Q: What does PBE+D3(BJ) give for LiCuBr2 (P-4m2, #115) (biaxially strained by +1.5% in the (001) plane)?
A: The static relative permittivity is 6.1.

Q: What does PBEsol give for ordered Ba0.5Ca0.5F2 (R-3m, #166)?
A: The static relative permittivity is 12.4.

Q: What does PBEsol give for tetragonal PbTiO3 (P4mm) (+3% biaxial strain in the (110) plane, other dimensions held)?
A: The static relative permittivity is 66.4.
As measured, unstrained PbTiO3 (perovskite, P4mm) has a static permittivity of 200 (approximate value).

Task: estimate the PBE result for wurtzite ZnO (P63mc) (at 10 GPa) (remark: doubtful).
Answer: static relative permittivity 9.5
As measured, ZnO (P63mc) at ambient pressure has a static permittivity of 8.33.

Task: estimate the PBE result for Ga5AlP6 (P3m1) (-0.5% biaxial strain in the (0001) plane).
Answer: static relative permittivity 12.1

Task: estimate the PBE result for BiSbO4 (Cmmm) (+2.4% uniaxial strain along [001], other dimensions held).
Answer: static relative permittivity 26.7
In experiments on unstrained BiSbO4 (C2/c), the static permittivity is 20.1 (powder, dielectric measurement at 1 MHz).

Q: What does r2SCAN give for K2TaBiO6 (Fm-3m) (on the lattice of K2TaNbO6)?
A: The static relative permittivity is 20.5.

Task: estimate the PBEsol result for strontium dihydride (Fm-3m, #225).
Answer: static relative permittivity 9.3

Task: estimate the PBEsol result for gallium monophosphide (R-3m, #166) (biaxially strained by -1.5% in the (0001) plane) (remark: doubtful).
Answer: static relative permittivity 13.7
In experiments on unstrained GaP (zincblende, F-43m), the static permittivity is 11.1 (298 K).

Task: estimate the PBEsol result for ordered In0.25Al0.75N (P3m1, #156) (under 2 GPa).
Answer: static relative permittivity 9.7

Q: What does PBE give for rorisite (CaFCl) (biaxially strained by +3.6% in the (100) plane)?
A: The static relative permittivity is 14.5.

Q: What does PBEsol give for lanthanum yttriate (P3m1, #156) (+3% [11-20] uniaxial strain)?
A: The static relative permittivity is 22.2.
Experiment gives LaYO3 (Pnma) a static permittivity of 29 (film, La2O3 and Y2O3 combined 1:1).